Computed values

Task: estimate the r2SCAN result for nickel indium telluride (NiIn$_{2}$Te$_{4}$) [I4/m, no. 87].
Answer: crystal density 5.77 g cm⁻³, formation energy with respect to competing phases 91 meV per atom and cohesive energy E$_{c}$ 2.94 eV/atom

Task: estimate the r2SCAN result for LiRhTiO4 [Imma].
Answer: heat of formation -2.27 eV/atom

Q: What does HSE06 give for double perovskite MoMgBa$_{2}$O$_{6}$?
A: The calculated minimum vertical gap between the valence and conduction bands is 3.51 eV.
As measured, MoMgBa2O6 (Fm-3m) has a band gap of 2.7 eV (powder, diffuse reflectance).

Task: estimate the r2SCAN result for Nb2CoRhB2 [Pmc21].
Answer: site magnetic moment (max.) 0.95 μB, magnetization 0.00 T, magnitude of the spin polarisation of the Fermi-level density of states 0.0 % and energy gain of the FM state over the most stable alternative spin configuration -17 meV per magnetic atom

Q: What does PBE give for strontium manganese oxide (Sr$_{2}$Mn$_{2}$O$_{5}$) [Pbam, no. 55]?
A: The calculated minimum vertical gap between the valence and conduction bands is 1.17 eV.

Q: What does PBE give for Ta2ReB3 [Cmcm]?
A: The incompressibility is 309 GPa.

Q: What does r2SCAN give for Ti2W3As4 [P42/m]?
A: The heat of formation is -0.47 eV/atom.

Q: What does r2SCAN give for GaCa$_{6}$SiN$_{2}$ [P4/mmm, no. 123]?
A: The magnetic moment is 0.00 Bohr magnetons per atom.